When ordered Cd0.5Zn0.5GeO2 [Cmmm] is calculated with DFT-PBEsol, the density of electronic states g(E) within roughly 0.2 eV on either side of the Fermi level is 0.075 states/eV per atom. We ran DFT (r2SCAN) on CaSc2Ni [P4/mmm] and found that its density of electronic states g(E) within roughly 0.2 eV on either side of the Fermi level is 1.035 states/eV per atom and its mean magnitude of the group velocity on the Fermi surface is 3.166 10⁵ m/s. When cubic perovskite SrFeO3 [Pm-3m] (+2% biaxial strain in the (001) plane, other dimensions held) is calculated with hybrid DFT (HSE06), the density of electronic states g(E) within roughly 0.2 eV on either side of the Fermi level is 0.070 states/eV per atom, the spin polarization near the Fermi level is 99.99 % and the highest spin magnetic moment among all atomic sites is 3.730 Bohr magnetons. When unstrained SrFeO3 (cubic perovskite, Pm-3m) is measured, the ordered moment is 2.7 μB (for Fe, spiral order, near-stoichiometric oxygen). When V3CAs [Cmcm] is calculated with N12, the density of electronic states g(E) within roughly 0.2 eV on either side of the Fermi level is 0.825 states/eV per atom. We ran DFT (LDA) on SrPtSn3 [I4mm] and found that its density of electronic states g(E) within roughly 0.2 eV on either side of the Fermi level is 0.348 states/eV per atom. When UCoGa5 [P4/mmm] (biaxially strained by +1.5% in the (001) plane, cell otherwise fixed) is calculated with hybrid DFT (HSE06), the density of electronic states g(E) within roughly 0.2 eV on either side of the Fermi level is 0.337 states/eV per atom, the E_strain is 6.135 meV per atom and the average in-plane stress (σ_xx + σ_yy)/2 (tensile > 0) is 3.817 GPa. We ran optB88-vdW on CoAg [P3m1] (cell parameters taken from CoCu) and found that its density of electronic states g(E) within roughly 0.2 eV on either side of the Fermi level is 0.628 states/eV per atom, its mean magnitude of the group velocity on the Fermi surface is 4.201 10⁵ m/s, its spin polarization near the Fermi level is -52.41 % and its highest spin magnetic moment among all atomic sites is 1.450 Bohr magnetons. We ran DFT (r2SCAN) on Mo2RhPt [Cmmm] and found that its density of electronic states g(E) within roughly 0.2 eV on either side of the Fermi level is 0.677 states/eV per atom, its mean magnitude of the group velocity on the Fermi surface is 4.925 10⁵ m/s, its shear modulus (VRH average) is 159.8 GPa, its polycrystalline Young's modulus (Hill) is 405.9 GPa, its isotropic Poisson ratio (VRH) is 0.270 and its polycrystalline longitudinal sound velocity is 6.087 km/s. We ran WC on Ni and found that its density of electronic states g(E) within roughly 0.2 eV on either side of the Fermi level is 1.647 states/eV per atom, its mean magnitude of the group velocity on the Fermi surface is 2.835 10⁵ m/s, its spin polarization near the Fermi level is -79.25 % and its highest spin magnetic moment among all atomic sites is 0.659 Bohr magnetons. Experimentally, it has an ordered moment of 0.6 μB (for Ni, reduced to saturation at 0 K). When IrPd2 [I4/mmm] is calculated with vdW-DF, the density of electronic states g(E) within roughly 0.2 eV on either side of the Fermi level is 1.808 states/eV per atom and the mean magnitude of the group velocity on the Fermi surface is 3.127 10⁵ m/s. We ran DFT (LDA) on Hf2VIn [P4/mmm] (biaxially strained by +1% in the (001) plane, cell otherwise fixed) and found that its density of electronic states g(E) within roughly 0.2 eV on either side of the Fermi level is 1.124 states/eV per atom and its mean magnitude of the group velocity on the Fermi surface is 2.685 10⁵ m/s. We ran DFT-PBEsol on AuCu3Sn4 [P-3m1] (-0.5% [11-20] uniaxial strain) and found that its density of electronic states g(E) within roughly 0.2 eV on either side of the Fermi level is 0.324 states/eV per atom, its E_strain is 0.078 meV per atom and its uniaxial stress σ (positive in tension) is -0.291 GPa. When Ti5Co4Ag [P4/mmm] (+1.5% [110] uniaxial strain, lateral dimensions fixed) is calculated with DFT-PBEsol, the density of electronic states g(E) within roughly 0.2 eV on either side of the Fermi level is 1.181 states/eV per atom, the highest spin magnetic moment among all atomic sites is 0.632 Bohr magnetons, the E_strain is 1.789 meV per atom and the uniaxial stress σ (positive in tension) is 3.392 GPa. When La2PdCuO6 [R-3] ((0001) plane strained biaxially by +2%) is calculated with DFT-PBEsol, the density of electronic states g(E) within roughly 0.2 eV on either side of the Fermi level is 0.538 states/eV per atom, the E_strain is 7.697 meV per atom and the average in-plane stress (σ_xx + σ_yy)/2 (tensile > 0) is 5.232 GPa. We ran DFT-PBEsol on CdCu3S3Se [Pmm2] and found that its density of electronic states g(E) within roughly 0.2 eV on either side of the Fermi level is 0.711 states/eV per atom. When Mo4RhPt2Ni [Amm2] is calculated with DFT (r2SCAN), the density of electronic states g(E) within roughly 0.2 eV on either side of the Fermi level is 0.960 states/eV per atom.